Computed values

With GGA-PBEsol, we obtain for SrPd2Sb2 in P4/nmm a near-Fermi-level density of states (DOS, window half-width ≈ 0.2 eV) of 0.472 states/eV per atom.
Calculations on WMoS2Se2 in P-6m2 with MACE-MPA-0+D3(BJ) (machine-learned potential) yield a C44 of 12.25 GPa and a ν_H of 0.230.
Calculations on ZrN (zirconium(III) nitride) in No. 194 (-2% uniaxial strain along [1-100]) with SevenNet-l3i5 (machine-learned potential) yield an average volume per atom of 12 Å3/atom. Experimentally, unstrained ZrN (Fm-3m) has a volume of 11.99 Å³/atom (diffraction).
With r²SCAN+rVV10, we obtain for CuRh in No. 187 (remark: doubtful) a spin polarization near E_F of -49.18 %.
Calculations on corundum-type Mg4O9Ta2 (+2.4% biaxial strain in the (11-20) plane, other dimensions held) with GGA-PBEsol yield an electron band mass of 1.20 m₀.
Calculations on S2SeSn2Te in No. 156 (+2% biaxial strain in the (0001) plane) with PBE+D3 yield a calculated VBM–CBM gap of 0.0 eV.
Calculations on fluorite thorium oxide (+2% biaxial strain in the (001) plane) with r²SCAN yield a min. optical phonon freq. at Γ (imag. as negative) of 243.9 1/cm, an ε_∞ (isotropic average) of 4.502, a static refractive index n(0) averaged over directions of 2.122 and a birefringence (n_e − n_o) of -0.033. As measured, unstrained ThO2 (Fm-3m) has an electronic permittivity of 4.3 (square of refractive index above lattice frequencies). As measured, unstrained ThO2 (thorianite, Fm-3m) has a refractive index of 2.2 (at 589 nm).
With r²SCAN, we obtain for Co6GeSiTa in No. 174 (remark: doubtful: it includes the strain energy of another functional's geometry) a formation energy from the elements of 0.0 eV per atom.